formula	symmetry	system	experiment	theory	remark	result
Ba4Rh2AuZn	P-6m2	neutral Zn monovacancy (VZn), 32-atom cell, from the pure elements	-	MACE-MPA-0 (machine-learned potential)	-	formation energy E_f 1.18 eV
ZrTi2TaN4	P2/m	-	-	HSEsol	-	density of states within about 0.4 eV of the Fermi energy 0.312 states/eV per atom
KHgS	C2/m	-	-	optB88-vdW	doubtful: it includes the strain energy of another functional's geometry	E_form -0.79 eV/atom
MgBi2O6	P42/mnm	Zn replacing Bi (ZnBi), 1 in 8	-	HSE06	doubtful: the cell isn't fully relaxed	ΔE_sub 4.76 eV
(11-20)-oriented SrZnO2 surface	R-3m	5.7 Å film	SrZnO2 (Pnma): band gap = 3.95 eV (nanostructure, optical absorption edge)	EV93	-	calculated E_g (direct) 2.233 eV
(110)-oriented Cs2InCrI6 surface	Fm-3m	12.5 Å film	-	PET-OMat-S (machine-learned potential)	not the ground state	surface energy γ 0.09 J/m2
(111)-oriented Rh3Ni surface	Pm-3m	10.7 Å film	-	LDA	doubtful: it includes the strain energy of another functional's geometry	surface energy γ 2.48 J/m2
(110)-oriented VPt3Zn2 surface	P4/mmm	7.8 Å film	-	LDA	-	E_vac − E_F 4.70 eV